First-principles data

formula; symmetry; functional; remark; volume [Å³ per atom]; measured
CsCl-type LaAg; Pm-3m; B3LYP; -; 30; volume = 26.58 Å³/atom (diffraction)
spinel MnFe2O4; Fd-3m; optB88-vdW; -; 11; volume = 10.96 Å³/atom (diffraction)
Ba₃Ta₂Se₉; P2₁/c; MS2; -; 29; volume = 28.37 Å³/atom (273 K, diffraction)
α-nickel(II) sulfide; P6₃/mmc; vdW-DF-cx; -; 13; volume = 13.71 Å³/atom (300 K, diffraction)
Pb₃(B₃O₇)(NO₃); Pnma; LDA; -; 13; volume = 13.46 Å³/atom (293 K, diffraction)
L21 Ru₂MnGa; -; revPBE; -; 14; -
skutterudite rhodium triarsenide; -; BLYP; -; 21; volume = 18.86 Å³/atom (diffraction)
C14 LaOs₂; -; r²SCAN; -; 19; LaOs2 (Fd-3m): volume = 19.29 Å³/atom (diffraction)
Pt (platinum); -; MS2; -; 15; volume = 15.08 Å³/atom (diffraction)
1:2 ordered perovskite barium magnesium tantalate; -; vdW-DF-cx; -; 14; volume = 13.65 Å³/atom (diffraction)
BaHgS₂; Pmc2₁; r²SCAN; -; 28; volume = 27.86 Å³/atom (296 K, diffraction)
beta-germanium nitride; P6₃/m; OFR2; -; 12; -
CdI2-type vanadium(II) chloride; P3̄m1; r²SCAN; -; 23; -
Tl₄Ta₂S₁₁; P1̄; BLYP; it relaxed far from the starting structure; 33; volume = 25.74 Å³/atom (diffraction)
InCl₃ (indium(III) chloride); C2/m; vdW-DF2; -; 29; -
NH4Cl; P-43m; BLYP; -; 10; -
Pd₂ZrSn; Fm3̄m; LDA; -; 17; -
L21 Pd₂HfAl; -; r2SCAN+D3; -; 16; -
Cs₂SnI₆ (cesium tin(IV) iodide); Fm3̄m; r²SCAN; -; 46; volume = 43.67 Å³/atom (293 K, diffraction)
Sr₂SnSe₅; P2₁2₁2; rVV10; -; 28; volume = 26.99 Å³/atom (293 K, diffraction)
InSb₂Se₄Br; C2/m; r2SCAN+D4; -; 28; volume = 27.35 Å³/atom (293 K, diffraction)
tetragonal lead titanate; P4mm; PBEsol; -; 13; volume = 12.66 Å³/atom (90 K, diffraction)
Ru (ruthenium); -; PBE0; -; 13; volume = 13.55 Å³/atom (diffraction)
pyrite-type RhSe2; Pa-3; LDA; -; 18; volume = 17.84 Å³/atom (diffraction)